DFT results

When ZrInSi₂ (space group P4/mmm, #123) is calculated with DFT-r2SCAN, the density of states within about 0.2 eV of the Fermi level is 0.553 states/eV per atom, the Drude plasma energy (mean over directions) is 7.146 eV, the Drude plasma energy (in the basal plane) is 7.119 eV, the Drude plasma energy (along c) is 7.199 eV, the resistivity times mean free path, ρλ (mean over directions) is 8.252 10⁻¹⁶ Ω m² and the resistivity times mean free path, ρλ (in the basal plane) is 8.138 10⁻¹⁶ Ω m².
We ran GFN1-xTB (tight binding) on ordered Sn₀.₁Ge₀.₃Si₀.₆ (space group Imm2, #44) (biaxially strained by -3% in the (100) plane) and found that its volume is 23 Å³/atom.
When HgZnSTe (space group I2₁2₁2₁, #24) is calculated with r²SCAN+SOC, the calculated band gap is 0.6 eV.
Experiment gives CaCuIn2 (Cmcm) at ambient pressure a volume of 22.09 Å³/atom (diffraction). When CaCuIn₂ (space group Cmcm, #63) (at a pressure of 0.5 GPa) is calculated with HISS, the volume is 22 Å³/atom.